compound; space group; observed; method; bulk modulus B_0 [GPa]
MnFe3; Fm-3m; -; r²SCAN; 147
NaAcS2; I4_1/amd; -; r2SCAN+rVV10; 44
In2PTe; P-3m1; -; r2SCAN+rVV10; 33
LaCuO2; P6_3/mmc; LaCuO2 (delafossite, rhombohedral, R-3m): bulk modulus = 154 GPa (powder, high-pressure XRD); r2SCAN+U; 107
Os12GeSi11; P3; -; r²SCAN; 221
AgRh3Se8; R-3; -; r2SCAN+rVV10; 108
BaRu2O4; Pmmn; -; r²SCAN; 122
BaGa2H; P3m1; -; r²SCAN; 43
TcGe; P2_13; -; r²SCAN; 209
AgBe3AlTe5; P1; -; r2SCAN+rVV10; 56
Na2B3C3; P6_3/mcm; -; r²SCAN; 123
MnP-type NiSi; Pnma; bulk modulus = 165 GPa (powder, 300 K, synchrotron X-ray diffraction in a diamond anvil cell); r²SCAN; 181
Ag3In2V3O12; Ia-3d; -; r2SCAN+U; 93
Zn4SiO6; P2_1; -; r²SCAN; 114
ThS2; P63/mmc; ThS2 (Pnma): bulk modulus = 195 GPa; r2SCAN+D4; 31
Zr2B2N; P-6m2; -; r²SCAN; 242
ordered GaSe0.5S0.5; P6_3mc; -; r2SCAN+rVV10; 34
Cu2PdO4; Imma; -; r2SCAN+U; 162
BaZn2As2; P-3m1; -; r²SCAN; 58
Nb5TcNi2B6; Cm; -; GGA-PBEsol; 283
B2 RuAl; Pm-3m; bulk modulus = 208 GPa; r²SCAN; 223
Gd2FeIrB4; P2_1/m; -; r2SCAN+rVV10; 172
Sc4N3; C2/m; -; r²SCAN; 158
Ta2ReMn; Fm-3m; -; r2SCAN+rVV10; 277